Formula  Space group  Case  Theory  Result  expt.
GaCaAsO  P63mc, no. 186  cell parameters taken from CaAlAsO  LDA  theoretical band gap 1.59 eV  -
cubic RuSrO3  Pm-3m, no. 221  -  MACE-MPA-0 (machine-learned potential)  volume 12.6 Å^3/atom  RuSrO3 (Pnma): volume = 12.08 Å³/atom (diffraction)
B2 AlNi  -  -  HISS  volume 11.6 Å^3/atom  volume = 11.96 Å³/atom (diffraction)
Ca2La2Al3GaSi4  Cm  -  PET-OMAD-S (machine-learned potential)  shear sound speed (polycrystalline) 3.056 km s⁻¹; Debye temperature (elastic) 361.1 K  -